LaYAl2O6 (P4/mmm, #123) was studied in MACE-MPA-0+D3(BJ) (machine-learned potential), where its volume equals 10 Å³/atom.
Within DFT-PBE, NaCl-type gallium arsenide is found to have a volume of 20 Å³/atom. In experiments on GaAs (F-43m), the volume is 22.59 Å³/atom (diffraction).
Within DFT-PBE, InGa3N4 (Pm) is found to have a volume of 13 Å³/atom.
Ga2AlP2Sb (I-4m2) was studied in PET-OMAD-S (machine-learned potential), where its volume equals 23 Å³/atom.